Computed values

Compound, Space group, System, Method, Remark, Result, measured
tetragonal Cd₄S₃Br₂, "I4̄m2, #119", -, r²SCAN+rVV10, -, mass density 4.72 g/cm³; cohesive energy 2.77 eV per atom, -
tetragonal BaLa₈, "I4/mmm, #139", -, r²SCAN+rVV10, -, G 11 GPa; E 28 GPa, -
triclinic VW₈O₂₅, "P1̄, #2", -, r²SCAN, -, mass density 6.86 g/cm³; cohesive energy 6.43 eV per atom; Fermi-level density of states 0.131 per eV per atom, -
hexagonal WS₂(0001) surface, "P6₃/mmc, #194", -, "band alignment (HSE06, as a correction to r²SCAN+rVV10)", -, "HSE06 driving force for photocatalytic H₂ evolution at pH 7 0.07 eV; OER driving force of photogenerated holes at pH 7 from HSE06 -0.01 eV; min(HER margin, OER margin) at pH = 7 (HSE06, most stable surface) -0.01 eV", -
monoclinic PbLu₆Bi₉Te₂₄, "Cm, #8", -, r²SCAN+rVV10, -, mean atomic volume 34 A^3/atom, -
tetragonal CaSiAs₂(1 0 2) surface, "I4̄2d, #122", -, r²SCAN, perhaps lowered by a distortion, specific surface energy 0.6 J/m², -
hexagonal Re₃Co(101̄0) surface, "P6₃/mmc, #194", -, RPBE, "on (10−10), nearest to Re, at a higher saddle than the lowest, with the bond at 1.16 Å", transition-state energy ETS for dissociative adsorption of N₂ with the RPBE functional 0.51 eV, -
monoclinic Lu₂Si₄CN₆, "P2₁/c, #14", -, r²SCAN, -, formation energy per atom -1.4 eV per atom, -
KIn2VN4, P3121, (10-10) surface, r²SCAN, -, specific surface energy 1.4 J/m², -
monoclinic TaSbO₄, "Cc, #9", -, r²SCAN, -, mean atomic volume 14 A^3/atom, TaSbO4 (Pnna): volume 13.37 Å³/atom (diffraction)
monoclinic Ta₂VO₃(AsO₄)₃, "Cc, #9", -, HSE06, -, calculated energy gap including spin-orbit interaction 3.53 eV, -
Be13C5N2, P4/mmm, -, r²SCANh, -, mean atomic volume 7 A^3/atom, -
cubic Mn₆SnO₈, "Fm3̄m, #225", -, HSE06, -, magnetization M 0.0 Bohr magnetons per atom, -
tetragonal GaSbO₄, "I4₁md, #109", -, r²SCAN, -, G 110 GPa; E 283 GPa, -
InAlN2, I-42d, -, r²SCAN+rVV10, -, mean atomic volume 13 A^3/atom, -
rhombohedral Sc₂Zr₂C₂NHF, "R3m, #160", -, r²SCAN, -, formation energy per atom -1.6 eV per atom, -
trigonal (H₃O)Hg(HF)F₃, "P3̄m1, #164", -, r²SCAN+rVV10, -, mass density 4.21 g/cm³; ΔE vs. competing phases 92 meV atom⁻¹; cohesive energy 3.08 eV per atom, -
Th2Tc2FeCoSi4, Ibam, -, r²SCAN, -, mean atomic volume 17 A^3/atom, -
cubic BaTiO3, Pm-3m, -, r²SCAN+rVV10, -, mean atomic volume 13 A^3/atom, "volume 13.14 Å³/atom (298 K, diffraction)"
monoclinic Sr₅CuO₃(O₂)₃, "P2/c, #13", -, r²SCAN+U+rVV10, -, magnetization M 0.0 Bohr magnetons per atom, -
cubic Li₄Be₃V₃O₁₂Cl, "P4̄3n, #218", -, r²SCAN+U, -, high-frequency dielectric constant ε∞ 3.05; lowest zone-centre optical mode frequency 105 cm-1; ω_max(Γ) with LO–TO splitting 960 cm-1, -
orthorhombic Na₂AuB₅O₉, "P2₁2₁2₁, #19", -, r²SCAN, -, mass density 4.14 g/cm³; ΔE vs. competing phases 77 meV atom⁻¹; cohesive energy 5.91 eV per atom, -
hexagonal Mg₃Pt(101̄1) surface, "P6₃/mmc, #194", -, r²SCAN, -, specific surface energy 1.0 J/m², -
tetragonal Li₂Mg₂₂N₇F₂₅, "P4/mmm, #123", -, r²SCAN+rVV10, -, formation energy per atom -2.9 eV per atom, -
tetragonal Tl₄SeCl₂, "I4̄2d, #122", sulfur incorporated on the chlorine sublattice (S_Cl), "the study of a defect (r²SCAN+rVV10, against HSE06's band edges)", -, mid-gap defect formation energy in the most favourable chemical-potential limit -0.27 eV, -
triclinic Lu₁₅ScTi₇GeO₄₀, "P1, #1", -, r²SCANh, -, calculated energy gap 4.5 eV, -
triclinic Li₁₆Zn₈Al₁₆Se₃₇S₂(0 1 0) surface, "P1, #1", -, r²SCAN+rVV10, -, specific surface energy 0.6 J/m², -
cubic NdMgNi₄(3 1 1) surface, "F4̄3m, #216", -, r²SCAN, -, specific surface energy 1.6 J/m², -
orthorhombic ZnBeS₂, "Pmc2₁, #26", -, r²SCAN, -, bulk elastic modulus 86 GPa, -
tetragonal BaLaSbO, "P4/nmm, #129", -, r²SCAN+rVV10, -, magnetization M 0.0 Bohr magnetons per atom, -
monoclinic K₂SnCl₄, "Cc, #9", -, "G₀W₀@r²SCAN, before the exciton", -, calculated G0W0 band gap without excitonic effects 6.25 eV, -
tetragonal Ti₂Ru₃Ga₂, "I4/mmm, #139", -, SCAN, -, calculated energy gap 0.0 eV, -